DFT results

- Sc5Sn3 [#193]: HSE magnetic moment 0.05 μ_B/atom
- LaOs4Sb12 [#204]: vdW-DF2 volume 27.3 A^3/atom
- nickel(II) orthosilicate spinel: vdW-DF3-opt2 volume 9.4 A^3/atom; vs observed: volume 9.30 Å³/atom (293 K, diffraction)
- HfAu [#129]: OFR2 enthalpy of formation -0.57 eV atom⁻¹
- cubic Laves phase cerium dialuminide: DFT-LDA stiffness matrix element C33 175 GPa, stiffness matrix element C44 33.5 GPa, stiffness matrix element C66 33.5 GPa
- zircon-type holmium orthophosphate: GGA-PBEsol enthalpy of formation -3.14 eV atom⁻¹; vs observed: formation enthalpy -1972 kJ/mol (powder, 298.15 K, oxide-melt solution calorimetry)
- CrOCl [Pmmn]: MS2 spin moment at the Cr site 2.37 μ_B
- monoclinic copper germanium sulfide: AM05 cell length a 6.393 Å, b-axis length 11.142 Å, lattice constant c 6.427 Å, β 109.12 deg; vs observed: a = 5.3 Å (on the paper's own axes)
- DyVO4 [I41/amd]: BLYP (remark: 4f levels left out) calculated smallest direct gap 2.84 eV; vs observed: band gap 3.65 eV (powder, diffuse reflectance)
- C15 ScAl2 [Fd-3m]: r2SCAN+D3 enthalpy of formation -0.54 eV atom⁻¹; vs observed: formation enthalpy -141.6 kJ/mol (reaction calorimetry)
- β-potassium hexafluoroaluminate: r2SCAN0 enthalpy of formation -3.51 eV atom⁻¹; vs observed: K3AlF6 (I41/a): formation enthalpy -3330 kJ/mol (298 K, thermochemical tables)
- alpha-tellurium dioxide [#92]: r2SCANh enthalpy of formation -1.03 eV atom⁻¹; vs observed: formation enthalpy -78 kcal/mol (298 K)
- K3Mo10O30 [#12]: r²SCAN volume 14.2 A^3/atom; vs observed: volume 14.08 Å³/atom (diffraction)
- rutile-type manganese difluoride: BLYP polycrystalline shear modulus G 27.6 GPa, E (polycrystalline average) 74.4 GPa, Poisson coefficient ν in the isotropic approximation 0.347, stiffness matrix element C11 94.9 GPa, stiffness matrix element C12 71.2 GPa, stiffness matrix element C13 64.5 GPa; vs observed: shear modulus 29.99 GPa (rutile, 293 K, Hill average of single-crystal constants, pulse ultrasonic), Poisson's ratio 0.341 (rutile, 300 K, Hill average of single-crystal constants, pulse ultrasonic), C11 102.4 GPa (rutile, single crystal, 300 K, ultrasonic velocity), C12 79.7 GPa (295 K, average of earlier room-temperature measurements), C13 72.6 GPa (single crystal, 200 K, ultrasonic velocity)
- cubic barium fluoride: GGA-PBEsol volume 19.3 A^3/atom; vs observed: volume 19.86 Å³/atom (diffraction)
- calcium zinc oxysulfide [#186]: r2SCAN+rVV10 enthalpy of formation -2.12 eV atom⁻¹
- cotunnite-type SrH2 [Pnma]: r²SCAN cell length a 6.345 Å; vs observed: a = 6.382, b = 3.874, c = 7.322 Å (powder X-ray diffraction, on the paper's own axes)
- vaesite (nickel disulfide): r2SCAN+D4 volume 15.2 A^3/atom; vs observed: volume 15.24 Å³/atom (135 K, diffraction)
- calcite-type VBO3 [R-3c]: r2SCAN+rVV10 binding energy per atom relative to free atoms 6.64 eV atom⁻¹
- layered perovskite lanthanum dititanate [#4]: PBE+D3 volume 12.7 A^3/atom; vs observed: volume 12.65 Å³/atom (diffraction)
- B1 silver(I) fluoride: optB88-vdW (remark: the same as without the splitting, since it is a metal in optB88-vdW) top Γ-point phonon frequency ν_max with the long-range dipole-dipole (LO-TO) correction 182 cm^-1; vs observed: zone-centre LO phonon 320 cm⁻¹ (NaCl structure)
- stibnite-type bismuth(III) sulfide: revPBE+D3 static dielectric constant 65.9; vs observed: static permittivity 100 (single crystal)
- lithium tungsten oxide-I: PBE+D3 cell length a 14.349 Å, lattice constant c 9.575 Å; vs observed: a = 14.361, c = 9.602 Å (phenakite type, single crystal, X-ray diffraction)
- rutile zinc difluoride [#136]: revPBE (remark: of the electrons alone, at long wavelengths) real part of the refractive index 1.59, birefringence magnitude 0.0366; vs observed: refractive index 1.497 (rutile, single crystal)